First-principles data

Sn$_2$Ge$_2$S$_3$Se$_5$ (Pm, No. 6), ultrathin sheet, 2 layers; HSEsol; computed smallest direct gap: 1.047 eV
SrBiO2Cl (P21/m), (010) surface, 6.3 Å film; HSEsol; computed smallest direct gap: 4.365 eV [expt.: bulk SrBiO2Cl (Cmcm): band gap = 3.5 eV (powder)]
Na4InBr5 (I4/m), (100) surface, 4.8 Å film; HSE; computed smallest direct gap: 2.791 eV
GaAl$_3$P$_2$Sb$_2$(0 1 0) surface (Cm, No. 8), 8.2 Å film; HSE; computed smallest direct gap: 1.878 eV